Calculated properties

* tetragonal AgTlO$_{2}$ [I4/mmm, #139]: r²SCAN shear elastic modulus 16 GPa, tensile modulus 46 GPa
* orthorhombic tetraindium triselenide [Pnnm, #58]: r²SCAN shear elastic modulus 16 GPa, tensile modulus 41 GPa; vs observed: Young's modulus = 47 GPa (ultrasonic pulse-echo)
* rhombohedral silica [R32, #155]: GGA-PBEsol shear elastic modulus 26 GPa, tensile modulus 70 GPa; vs observed: SiO2 (amorphous): shear modulus = 30 GPa (288 K, fibre), Young's modulus = 76 GPa (293 K)
* trigonal Ti$_{4}$MgS$_{7}$ [P-3m1, #164]: r²SCAN+rVV10 shear elastic modulus 33 GPa, tensile modulus 80 GPa
* orthorhombic BiLaTeO$_{6}$ [P2$_{1}$2$_{1}$2$_{1}$, #19]: r²SCAN shear elastic modulus 39.2 GPa, tensile modulus 101 GPa
* rhombohedral ZnCdTeSe [R3m, #160]: r²SCAN shear elastic modulus 20 GPa, tensile modulus 52 GPa
* orthorhombic indium(I) bromide [Cmcm, #63]: r²SCAN shear elastic modulus 8 GPa, tensile modulus 21 GPa
* Ga13Sb8P5 [I-4]: r²SCAN shear elastic modulus 42 GPa, tensile modulus 103 GPa
* NaCa2Zn4N4F [P21/m]: r²SCAN shear elastic modulus 64 GPa, tensile modulus 160 GPa
* orthorhombic Ga$_{6}$LiSi [Imma, #74]: r²SCAN+rVV10 shear elastic modulus 37 GPa, tensile modulus 92 GPa
* trigonal PbTlAuPd [P3m1, #156]: GGA-PBEsol shear elastic modulus 18 GPa, tensile modulus 51 GPa
* orthorhombic NiTaGe [Pnma, #62]: r²SCAN shear elastic modulus 83 GPa, tensile modulus 221 GPa
* tetragonal CuPtFe$_{2}$ [P4/mmm, #123]: r²SCAN shear elastic modulus 83 GPa, tensile modulus 218 GPa
* orthorhombic Ga$_{8}$Ir$_{4}$Si [Cmce, #64]: r²SCAN shear elastic modulus 85 GPa, tensile modulus 220 GPa
* rhombohedral FeMnPb$_{6}$TlSi$_{6}$O$_{21}$ [R-3, #148]: r²SCAN shear elastic modulus 31 GPa, tensile modulus 78 GPa
* tetragonal SnPb$_{3}$ [P4/mmm, #123]: r²SCAN+rVV10 shear elastic modulus 10 GPa, tensile modulus 28 GPa